{"formula": "strontium lead tin oxide (Sr₂PbSnO₆)", "sg": "P4/mmm", "xc": "MACE-MPA-0 (machine-learned potential)", "C44 [GPa]": 58.30}
{"formula": "tin indium telluride (SnIn₂Te₄)", "case": "2D slab", "xc": "DFT (PBE)", "DOS near EF (about ±0.2 eV) [states/eV per atom]": 0.252}
{"formula": "tin germanide (SnGe₇)", "sg": "R3m", "case": "+3% biaxial strain in the (0001) plane", "xc": "DFT (PBE)", "V/N [Å³/atom]": 27.4}
{"formula": "titanium(IV) oxide (TiO₂)", "sg": "P6₂22", "measured": "TiO2 (anatase, I41/amd): electron mass 1 m_e (single crystal)", "xc": "optB88-vdW", "conduction-band effective mass [m_e]": 1.21}
{"formula": "BiCl3", "case": "sheet, +1.6% uniaxial strain in its plane, at right angles to a shortest lattice vector", "xc": "DFT (PBE)", "avg. NN distance rNN [Å]": 2.752, "thickness between the outermost atoms [Å]": 3.134, "d_min(Cl–first shell) [Å]": 2.751, "longest Cl bond length in the first coordination shell [Å]": 2.756, "transverse in-plane strain ε_trans [%]": -0.937}
{"formula": "Pt4S4Se3Te", "sg": "P3m1", "xc": "DFT-LDA", "DOS near EF (about ±0.4 eV) [states/eV per atom]": 0.541}
{"formula": "yttrium orthocobaltite (YCoO₃)", "sg": "R3c", "xc": "DFT (PBE)", "V/N [Å³/atom]": 10.4}
{"formula": "wurtzite boron monophosphide", "case": "at 7.5 GPa", "measured": "BP (F-43m): smallest direct gap 4.25 eV (film, photo- and electroreflectance)", "xc": "r2SCAN meta-GGA", "computed Eg^dir [eV]": 2.910}
{"formula": "wurtzite zinc monosulfide", "measured": "volume 19.81 Å³/atom (diffraction)", "xc": "PW91", "V/N [Å³/atom]": 20.1}
{"formula": "Cd₆S₃Se₂Te", "sg": "P4/mmm", "case": "at 8 GPa", "xc": "r2SCAN meta-GGA", "remark": "doubtful", "DOS near EF (about ±0.4 eV) [states/eV per atom]": 0.079}
{"formula": "Ga3AlN4", "sg": "P3m1", "case": "+1% biaxial strain in the (10-10) plane", "measured": "Ga3AlN4 (alloy, P63mc): band gap 3.95 eV (film, 106 nm, 300 K, spectroscopic ellipsometry)", "xc": "BLYP+D3", "computed Eg^dir [eV]": 2.336}
{"formula": "sodium cobalt vanadium oxide (Na₂CoV₂O₇)", "sg": "P4̄2₁m", "xc": "PBE+U", "V/N [Å³/atom]": 15.3}